DFT results

tetragonal HfWTe8 (#89), (100) slab, 19.8 Å film by RPBE -> DOS near E_F (about ±0.2 eV) 0.570 states/eV per atom
cubic FeCoMn2 (#216), (110) slab, 4.0 Å film by PBE -> E_vac − E_F 4.42 eV
triclinic Ga7As3Sb4 (#1), neutral As_Ga (site 1 of 7), 28-atom cell by r2SCAN -> average outward displacement of the defect's nearest neighbors 0.125 Å, largest displacement of a host atom 0.239 Å
tetragonal Zr2TaC3 (#139), (001) slab, 6.9 Å film by PET-OMat-S (machine-learned potential) -> specific surface energy 1.43 J/m^2
L10 NiMn (P4/mmm) by PBE -> orientationally averaged ρλ figure of merit 8.503 10⁻¹⁶ Ω m², in-plane ρλ product 9.871 10⁻¹⁶ Ω m², ρ × λ parallel to the c axis 6.658 10⁻¹⁶ Ω m²
cubic ZrN by SevenNet-0 (machine-learned potential) -> formation enthalpy -1.71 eV/atom [measured: formation enthalpy -87 kcal/mol, or -1.89 eV/atom (298 K)]
orthorhombic ordered Pb3SnSe1.5Te2.5 (#38) by SevenNet-0 (machine-learned potential) -> atomic volume 32.9 Å³ per atom
trigonal YScAlN3 (#156), (11-20) slab, 4.8 Å film by HSE06 -> ionization energy 3.85 eV
CdCl2 (R-3m) by LDA (VWN) -> calculated band gap E_g 3.09 eV [measured: band gap 6.4 eV (single crystal, near-normal-incidence reflectance)]
white tin (Sn), (001) slab, 11.3 Å film by PBE -> mean nearest-neighbour distance 3.014 Å, vertical distance between the film's topmost and bottommost nuclei 9.527 Å, smallest interatomic separation 2.979 Å
tetragonal Li3PSe4 (#121), Pb_Li (site 2 of 2), 1 in 12 by PBE+D3(BJ) -> substitutional energy 2.94 eV
rhombohedral Y4Hf3SnO14 (#166) by r2SCAN -> mass density 7.221 g cm⁻³, mean nearest-neighbour distance 2.110 Å, unit-cell parameter a 7.382 Å, lattice parameter c 18.04 Å, Hf–neighbour distance averaged over the 6 closest atoms 2.059 Å
HfZrS2Se2 (P2/m), sheet, 1 layer by LDA -> m_e* 0.35 m_e
GeSnO4 (C2) by HSE06@PBE -> calculated band gap E_g 4.40 eV
hexagonal ZrSeTe (#187), As_Te, 25% As by PBE+D3(BJ) (remark: doubtful: the average over energy may be far from the value at the Fermi level itself, and can even change the other way) -> DOS near E_F (about ±0.4 eV) 0.544 states/eV per atom
quartz-type BeF2 (#152), Al_Be, 1 in 9 by r²SCAN0 -> calculated width of the largest electronic gap close to E_F 6.601 eV, calculated E_LUMO − E_HOMO 3.550 eV, total magnetization of the cell 1 Bohr magnetons, highest spin moment of any atom 0.252 Bohr magnetons
CoZnOS (P3m1), (11-20) surface, 5.2 Å film by LDA (remark: doubtful: it includes the strain energy of another functional's geometry) -> specific surface energy 0.47 J/m^2
rhombohedral ordered Cd0.375Hg0.125Zn0.5Se (#160) by PBE -> atomic volume 26.7 Å³ per atom
Ge6SiC (P3m1), (11-20) surface, 7.7 Å film by PBE -> electron affinity 4.35 eV
cubic NaI (#225) by HSE06@PBE -> calculated width of the largest electronic gap close to E_F 4.659 eV, calculated E_LUMO − E_HOMO 4.659 eV [measured: band gap 5.89 eV]
monoclinic ordered ZrMo0.5W0.5O5 (#8) by PBEsol -> mass density 5.434 g cm⁻³, mean nearest-neighbour distance 1.883 Å, unit-cell parameter a 7.814 Å, unit-cell parameter b 7.542 Å, lattice parameter c 7.126 Å, β (conventional cell) 115.1 °
trigonal Si6GeC5 (#157), neutral Si_C (site 2 of 2), 36-atom cell by PBEsol -> calculated width of the largest electronic gap close to E_F 1.171 eV, calculated E_LUMO − E_HOMO 1.171 eV
tetragonal ordered Hf0.5Ti0.5C (#123), (110) slab, 6.7 Å film by r2SCAN -> E_vac − E_F 4.03 eV
monoclinic ordered GeS0.5Te0.5 (#8), (010) slab, 6.0 Å film by HSE03 -> calculated E_g^dir 1.321 eV
rhombohedral Cd5Zn2SSe6 (#160), neutral Cd_Zn (site 2 of 2), 42-atom cell, from the pure elements by MACE-MPA-0 (machine-learned potential) -> E_f 0.04 eV
tetragonal Ti2VC2N (#107), (110) slab, 8.4 Å film by revPBE -> E_vac − E_F 3.37 eV
Al2PAs (Cm), (010) surface, 6.0 Å film by PBE -> specific surface energy 0.84 J/m^2
rhombohedral ordered In0.5Ga1.5O3 (#146) by SevenNet-l3i5 (machine-learned potential) -> formation enthalpy -1.73 eV/atom
monoclinic ordered Ge1.5Sn1.5N4 (#6) by PBEsol+D3 -> m_e* 0.17 m_e
graphite (C) (#194), 2D form, 4 layers by vdW-DF-cx -> cleavage energy 0.51 J/m^2
orthorhombic ScNbB2 (#31), (100) slab, 6.3 Å film by r2SCAN -> specific surface energy 2.60 J/m^2
cubic Li3TlTe3 (#221) by PET-MAD-S 1.6 (machine-learned potential) -> formation enthalpy -0.63 eV/atom